Calculated properties

Ta3CrMo2 (P4/mmm) | HSE06 hybrid DFT | atomic volume 15.9 A^3/atom
Sc₄Bi₂AsTe (Cmmm) | HSE06 hybrid DFT | atomic volume 24.8 A^3/atom
Au₂InGaSeTe₃ (P1), at p = 6 GPa | GGA-PBEsol | atomic volume 24.6 A^3/atom
CaCu₂SiS₄ (I4̄2m) | GGA-PBEsol | atomic volume 19.1 A^3/atom
FePtNi10 (C2/m), -2.4% uniaxial strain along [010] | EAM (force field) | atomic volume 11.0 A^3/atom
Ba₄Sn₂SeS₇ (P1) | HSE06 hybrid DFT | atomic volume 31.0 A^3/atom
Mg2ZnS3 (Cc) | r2SCAN meta-GGA | atomic volume 21.6 A^3/atom
HfNb₂N (P4/nmm) | vdW-DF | atomic volume 15.6 A^3/atom
In₃AlAs₃Sb (Pmm2), at p = 1.5 GPa | HSE06 hybrid DFT | atomic volume 27.7 A^3/atom
GeSi₅C₆ (P4̄m2) | r²SCAN+D3(BJ) | atomic volume 10.5 A^3/atom
Cd₂Hg₃S₃Se₂ (Imm2), +1.2% equibiaxial strain in (001) | PET-OMat-S (machine-learned potential) | atomic volume 28.3 A^3/atom
CaC2-type BaO₂ | DFT-LDA | atomic volume 15.5 A^3/atom [experimental value: volume = 16.33 Å³/atom (diffraction)]
fcc Cu, +1.5% equibiaxial strain in (110) | PET-OMat-S (machine-learned potential) | atomic volume 12.0 A^3/atom [experimental value: unstrained Cu (Fm-3m): volume = 11.50 Å³/atom (diffraction)]
SnSi₂Ge₂ (Cm) | PET-OMAD-S (machine-learned potential) | atomic volume 23.6 A^3/atom
Mg2Ir3Sb (P-3m1) | HISS+SOC | atomic volume 15.0 A^3/atom
GaSb₄P₂As₃ (Imm2) | GGA-PBEsol | atomic volume 27.2 A^3/atom
AgSbF6 (R-3) | r2SCAN meta-GGA (remark: doubtful: it relaxed to a cell whose proportions differ from the given one's by over 8%) | atomic volume 15.8 A^3/atom [experimental value: AgSbF6 (Ia-3): volume = 14.93 Å³/atom (diffraction)]
L12 TaIr₃, at p = 8 GPa | DFT-LDA | atomic volume 14.1 A^3/atom [experimental value: TaIr3 (Pm-3m) at ambient pressure: volume = 14.67 Å³/atom (diffraction)]
LaAuCu₄ (F4̄3m) | HSE06 hybrid DFT | atomic volume 16.2 A^3/atom
NbSi (Pnma) | DFT-LDA | atomic volume 14.9 A^3/atom
SrIn₂Se₄ (I422) | MACE-MPA-0 (machine-learned potential) | atomic volume 30.4 A^3/atom
HfZrTi₂N₄ (Pmm2) | HSE06 hybrid DFT | atomic volume 10.5 A^3/atom
SnSi₃O₈ (C2/m) | r2SCAN meta-GGA | atomic volume 8.8 A^3/atom
Na₂TiO₃ (C2/c) | r²SCAN+D3(BJ) | atomic volume 13.0 A^3/atom
TiRuAl₂ (F4̄3m), at p = 8 GPa | PET-OMat-S (machine-learned potential) | atomic volume 13.9 A^3/atom
CaMgAu₂ (P4/mmm) | AM05 | atomic volume 20.4 A^3/atom
Zn₂SnSiAs₃P (P1) | SevenNet-l3i5 (machine-learned potential) | atomic volume 23.5 A^3/atom
MgTi₂C (P6₃/mmc) | r²SCAN-L | atomic volume 15.3 A^3/atom
Mg₆NPSb₂ (Fm3̄m) | HSE06 hybrid DFT | atomic volume 19.3 A^3/atom
K₂ThSnS₄ (P2/m) | r2SCAN meta-GGA | atomic volume 28.1 A^3/atom
CsRbS (R3̄m) | PBEsol+D3(BJ) | atomic volume 38.1 A^3/atom
cubic InN, -4.5% equibiaxial strain in (110) | HSE12s | atomic volume 14.5 A^3/atom [experimental value: unstrained InN (P63mc): volume = 15.39 Å³/atom (diffraction)]